Computed values

rock-salt ZrN (Fm-3m), +2.4% biaxial strain in the (001) plane
functional: PBEsol
volume: 12 Å³/atom
lab value: unstrained ZrN (Fm-3m): volume = 11.99 Å³/atom (diffraction)

ordered NiSi$_{0.25}$Ge$_{0.75}$ (Cm)
functional: PBEsol
mean distance from the Ni site to its 10 nearest neighbours: 2.468 Å

Li$_{3}$PS$_{4}$ (I-42m), +1% uniaxial deformation along [110]
functional: PET-OMat-S (machine-learned potential)
lowest optical phonon at the zone centre (negative if imaginary): 98.44 cm⁻¹

t-Te
functional: PBE+D3
bulk modulus: 33 GPa
lab value: bulk modulus = 23 GPa (298 K, isothermal)